{"compound": "orthorhombic HfO8Zr3", "space_group": "Pmm2", "system": "+2% (010) biaxial strain", "method": "HSE06@PBE", "calculated bandgap energy [eV]": 6.13}
{"compound": "fcc Ni", "system": "+2.25% shear deformation between [110] and [001]", "method": "DFT-LDA", "electronic DOS in a window of about ±0.2 eV centered on the Fermi energy [states/eV per atom]": 1.621, "mean carrier speed at the Fermi energy [10⁵ m/s]": 2.884, "degree of spin polarisation around EF [%]": -78.06, "maximum local spin moment [μB]": 0.616, "E(ε) − E(0) [meV atom⁻¹]": 2.605, "shear stress [GPa]": 3.630, "experiment": "unstrained Ni (Fm-3m): ordered moment 0.6 μB (for Ni, reduced to saturation at 0 K)"}
{"compound": "tetragonal MnO10Sr4Ti2", "space_group": "I4/mmm", "method": "PBE+U", "formation energy from the elements [eV/atom]": -3.20}
{"compound": "monoclinic Cd3Pb2Se4Te", "space_group": "Cm", "method": "DFT (PBE)", "mean bond length between the Pb site and its 4 nearest neighbours [angstrom]": 3.032}
{"compound": "PtPd2", "space_group": "Cmcm", "method": "DFT (PBEsol)", "average volume per atom [Å³/atom]": 14.7}
{"compound": "MoSSe", "system": "ultrathin sheet, in-plane εxx = εyy = +6%", "method": "HSE06@PBE", "remark": "doubtful", "E_vac − E_VBM [eV]": 5.32}
{"compound": "tetragonal O4TaY", "space_group": "P-4m2", "method": "DFT (PBE)", "hole effective mass (harmonic mean over directions) [m₀]": 1.397}
{"compound": "Sn7Si5", "space_group": "P3m1", "system": "-3% biaxial strain in the (0001) plane", "method": "revPBE", "electronic DOS in a window of about ±0.4 eV centered on the Fermi energy [states/eV per atom]": 0.162}
{"compound": "trigonal Ag8AlCu7", "space_group": "P3m1", "system": "uniaxial strain ∥ [11-20]: -1.5%", "method": "EAM (force field)", "average volume per atom [Å³/atom]": 15.1}
{"compound": "h-BN", "space_group": "P6_3/mmc", "system": "+1.2% (0001) biaxial strain", "method": "DFT-LDA", "remark": "doubtful", "hole effective mass (harmonic mean over directions) [m₀]": 0.914}
{"compound": "trigonal Ir2NiPt", "space_group": "P3m1", "method": "DFT-LDA", "remark": "doubtful: it includes the strain energy of another functional's geometry", "formation energy from the elements [eV/atom]": 0.09}
{"compound": "Co3Pd3In2Bi2", "space_group": "Pmm2", "method": "DFT (PBEsol)", "distance from cobalt to the furthest atom in its first coordination sphere [angstrom]": 2.913}
{"compound": "Br2NiPd5", "system": "ultrathin sheet", "method": "DFT (PBEsol)", "average nearest-neighbor distance [angstrom]": 2.639, "distance between the outermost atomic planes [angstrom]": 7.215, "a-axis lattice constant [angstrom]": 3.872, "mean bond length between the Ni site and its 12 nearest neighbours [angstrom]": 2.685}
{"compound": "orthorhombic O6Sb2W", "space_group": "Aea2", "system": "+2% (010) biaxial strain", "method": "DFT (PBEsol)", "distance from antimony to the furthest atom in its first coordination sphere [angstrom]": 2.453, "strain perpendicular to the (010) plane [%]": -2.905}
{"compound": "rhombohedral BGaP2", "space_group": "R3m", "system": "keeping the AlBP2 lattice", "method": "PET-OMat-S (machine-learned potential)", "elastic stiffness c44 [GPa]": 65.29, "Voigt-Reuss-Hill Poisson ratio ν_VRH": 0.214, "longitudinal sound velocity vl (polycrystalline) [km s⁻¹]": 7.294, "shear sound speed (polycrystalline) [km s⁻¹]": 4.400, "Debye temperature ΘD from the average sound velocity [K]": 572.8}
{"compound": "CaF2-type CoSi2", "system": "uniaxial strain ∥ [111]: +1%, transverse dimensions constant", "method": "DFT-LDA", "lowest optical-branch frequency at the BZ center (negative for an imaginary mode) [cm⁻¹]": 341.0}
{"compound": "cubic HfTa2", "space_group": "Fd-3m", "system": "keeping the HfV2 lattice", "method": "DFT (PBE)", "density of states at the Fermi energy [states/eV per atom]": 1.635}
{"compound": "monoclinic F2Mn4O9Sn2", "space_group": "C2/m", "method": "PBE+U", "maximum local spin moment [μB]": 3.330}
{"compound": "tetragonal GeSi3", "space_group": "P-4m2", "method": "DFT (PBEsol)", "remark": "without LO-TO splitting", "highest Γ-point phonon frequency [cm⁻¹]": 486, "experiment": "Si0.75Ge0.25 (diamond-type random alloy, Fd-3m): highest zone-centre phonon 502 cm⁻¹ (film, 300 K, Raman scattering)"}
{"compound": "cubic Pd3Rh", "space_group": "Pm-3m", "method": "SevenNet-l3i5 (machine-learned potential)", "formation energy from the elements [eV/atom]": 0.08}
{"compound": "PtIrSi2", "space_group": "Pmn21", "method": "DFT (PBE)", "average volume per atom [Å³/atom]": 14.9}
{"compound": "rhombohedral Ag2Ge2O3", "space_group": "R-3m", "system": "external pressure of 3 GPa", "method": "DFT (PBEsol)", "remark": "without LO-TO splitting", "highest Γ-point phonon frequency [cm⁻¹]": 670}
{"compound": "perovskite NO2SrTa", "space_group": "I4/mcm", "method": "DFT (PBEsol)", "effective mass of electrons [m₀]": 0.44}
{"compound": "SSeSn", "system": "ultrathin sheet", "method": "HSE06@PBE", "calculated minimum direct energy gap [eV]": 1.724}
{"compound": "Au2O3", "space_group": "Fdd2", "system": "+1.6% uniaxial strain along [001]", "method": "AM05", "average volume per atom [Å³/atom]": 13.2, "experiment": "unstrained Au2O3 (Fdd2): volume 12.95 Å³/atom (diffraction)"}
{"compound": "tetragonal Ba3HfO9Sn2", "space_group": "P4/mmm", "method": "DFT (PBE)", "formation energy from the elements [eV/atom]": -2.58}
{"compound": "orthorhombic AsNi2P", "space_group": "Amm2", "system": "uniaxial strain ∥ [010]: +4.5%", "method": "DFT (PBEsol)", "average volume per atom [Å³/atom]": 13.2}
{"compound": "orthorhombic NbO8Ru3", "space_group": "Cmmm", "system": "-1% (100) biaxial strain", "method": "SevenNet-l3i5 (machine-learned potential)", "E(ε) − E(0) [meV atom⁻¹]": 3.711, "mean in-plane normal stress in the tension-positive convention [GPa]": -5.479}
{"compound": "SrMgMnF6", "space_group": "P-31c", "method": "PBE+U", "a-axis lattice constant [angstrom]": 5.471, "lattice constant c [angstrom]": 10.41}
{"compound": "tetragonal AlC2LuMg", "space_group": "P-4m2", "system": "keeping the LuCdAlC2 lattice", "method": "DFT (PBE)", "average nearest-neighbor distance [angstrom]": 2.294, "mean bond length between the Mg site and its 4 nearest neighbours [angstrom]": 2.241}
{"compound": "tetragonal Fe2NiPt", "space_group": "I4/mmm", "method": "PET-OMat-S (machine-learned potential)", "incompressibility [GPa]": 81}
{"compound": "tetragonal BaClF", "space_group": "P4/nmm", "system": "-1.5% (100) biaxial strain", "method": "GLLB-SC", "hole effective mass (harmonic mean over directions) [m₀]": 1.816}